DFT results

Within SG4, Zn2SSe (P-4m2) is found to have a volume of 20.7 Å³ per atom. Measurements on unstrained Rh3Zr (Pm-3m) find a volume of 15.06 Å³/atom (diffraction). Within r2SCAN-L, L12 Rh3Zr (+3.6% (111) biaxial strain) is found to have a volume of 16.2 Å³ per atom. In experiments on unstrained InBiO3 (Pna21), the volume is 13.99 Å³/atom (diffraction). InBiO3 (Pna21) (+1.5% (010) biaxial strain) was studied in r²SCAN, where its volume equals 14.4 Å³ per atom. Hg3CdSTe3 (Amm2) (-0.8% (001) biaxial strain) was studied in PET-OMAD-S (machine-learned potential), where its volume equals 31.9 Å³ per atom. In experiments on RbH (Fm-3m), the volume is 27.35 Å³/atom (298 K, diffraction). Within r²SCAN, B2 RbH is found to have a volume of 22.7 Å³ per atom. Within GGA-PBEsol, AlNi2Si2 (P-3m1) is found to have a volume of 12.5 Å³ per atom. Experimentally, MoZnO4 (P-1) has a volume of 14.27 Å³/atom (diffraction). MoZnO4 (I41/a) was studied in GGA-PBEsol, where its volume equals 11.1 Å³ per atom. As measured, unstrained Sn (I41/amd) has a volume of 27.05 Å³/atom (diffraction). Within LDA+SOC, white tin (Sn) (ε_[001] = +0.5%, uniaxial) is found to have a volume of 26.2 Å³ per atom.